DFT results

According to r2SCAN, monoclinic SnGeSi2O8 (space group P2/m) has a calculated minimum direct band gap of 3.343 eV.
In the lab, In2O3 (cubic bixbyite, Ia-3) shows a band gap of 2.7 eV (single crystal, photoemission). At the GW (G0W0@PBE) level, Rh2O3(II)-type In2O3 shows a calculated minimum direct band gap of 1.873 eV.
When Cd0.25Zn0.75S (alloy, P63mc) is measured, the band gap is 3.2 eV (film, optical absorption). At the LDA level, orthorhombic ordered Cd0.25Zn0.75S (space group Amm2) (+1.6% biaxial strain in the (001) plane, other dimensions held) shows a calculated minimum direct band gap of 1.516 eV.
According to PBEsol, tetragonal HgCN2 (space group I-42d) has a calculated minimum direct band gap of 2.377 eV.
According to revPBE0, monoclinic VAs2 (space group C2/m) (remark: doubtful) has a calculated minimum direct band gap of 0.575 eV.
At the HSE06 level, GeSb2S2Te2 (space group R3m) shows a calculated minimum direct band gap of 0.151 eV.
At the HSE06 level, rhombohedral NaSrCaInBr6 (space group R3) shows a calculated minimum direct band gap of 4.304 eV.
As measured, LiCdP (F-43m) has a band gap of 1.3 eV (half-Heusler). According to HSE06, half-Heusler LiCdP (space group F-43m) has a calculated minimum direct band gap of 1.432 eV.
According to GW (G0W0@HSE06), monoclinic RbNaMgO2 (space group C2/c) (+1.5% biaxial strain in the (001) plane) has a calculated minimum direct band gap of 5.342 eV.
At the PBEsol level, cubic HfFeIrAl (space group F-43m) (remark: doubtful: the gap is so narrow that the bands may be crossed or inverted) shows a calculated minimum direct band gap of 0.169 eV.
In experiments on AgAlS2 (I-42d), the band gap is 3.13 eV (chalcopyrite). According to HSE06, chalcopyrite AgAlS2 (space group I-42d) has a calculated minimum direct band gap of 3.195 eV.
At the LDA level, monoclinic Be2Si2PSb3 (space group C2) shows a calculated minimum direct band gap of 0.672 eV.
At the PBEsol+D4 level, AlB4N5 (space group R3m) shows a calculated minimum direct band gap of 3.752 eV.
According to HSE06, trigonal CsHgInBr6 (space group P312) (on the lattice of CsHgInCl6) has a calculated minimum direct band gap of 3.685 eV.
According to HSE06, CdSiF6 (space group R-3) has a calculated minimum direct band gap of 7.749 eV and a reciprocal of the direction-averaged inverse hole effective mass of 2.586 m0.
At the PBEsol level, monoclinic CsLiMgO2 (space group C2/m) shows a calculated minimum direct band gap of 3.673 eV.